Computed values

compound	symmetry	case	theory	remark	result	experiment
3C-silicon carbide	#216	(111) plane strained biaxially by -1.5%	GFN1-xTB (tight binding)	-	average volume per atom 11.0 A^3/atom	unstrained SiC (F-43m): volume = 10.35 Å³/atom (diffraction)
zincblende indium arsenide	-	sheared by +2.25% between the [001] and [110] axes	PET-OMat-S (machine-learned potential)	without LO-TO splitting	maximum zone-center phonon frequency (no LO-TO splitting) 200 1/cm	unstrained InAs (F-43m): highest zone-centre phonon = 216.3 cm⁻¹ (Raman line scan)